Computed values

## Mn12W2CrFe (Imm2)
PBEsol+DMFT results
calculated energy gap: 0.00 eV

## KHgS (C2/m), (001) surface, 21.3 Å film
PBE0@PBE results
calculated energy gap: 2.35 eV

## TiHf2NbC4 (R3m, no. 160)
BEEF-vdW results
calculated energy gap: 0.00 eV

## Cs2TeI4 (I4/mmm, no. 139)
r2SCAN+D3(BJ)-ATM results
calculated energy gap: 1.74 eV

## Ba2CaTaO6(010) surface (C2/m, no. 12), 11.9 Å thick
DFT-HSE06 results
calculated energy gap: 0.00 eV

## IrIn3(100) surface (Pnma, no. 62), 11.2 Å thick
SG4 results
calculated energy gap: 0.00 eV
experiment: bulk IrIn3 (P42/mnm): band gap = 0 eV (metallic, no gap)

## Fr2ScInCl6 (Fm-3m, no. 225)
MS0 results
calculated energy gap: 3.40 eV

## ordered Cd0.8Zn0.2Se(11-20) surface (R3m, no. 160), 4.2 Å thick
DFT (LDA) results
calculated energy gap: 1.99 eV

## Mg2Cu3P (P6_3/mmc, no. 194)
DFT-HSE06 results
calculated energy gap: 0.00 eV

## Ag3MnF7, (010) slab, thickness ≈ 11 Å, indices referred to the ordered cell, Na substituted for the outermost Ag
DFT-HSE06 results
calculated energy gap: 2.26 eV

## RbGaSbH (P3m1), (11-20) surface, 8.7 Å film
DFT-HSE06 results
calculated energy gap: 2.03 eV

## La5Ag4Sn (P4/mmm, no. 123)
r2SCAN+SOC results
calculated energy gap: 0.00 eV

## AgInSe2, (11-20) slab, thickness ≈ 9 Å, indices referred to the ordered cell, Te substituted for the outermost Se
DFT-HSE06 results
calculated energy gap: 1.45 eV

## In4GaP2As3(100) surface (C2, no. 5), 14.0 Å thick
DFT-PBEsol results
calculated energy gap: 0.77 eV

## La2Rh2Pd (Immm), (100) surface, 9.1 Å film
DFT-r2SCAN results
calculated energy gap: 0.00 eV

## Cd3ZnS3Te(11-20) surface (P3m1, no. 156), 4.1 Å thick
DFT-HSE06 results
calculated energy gap: 3.41 eV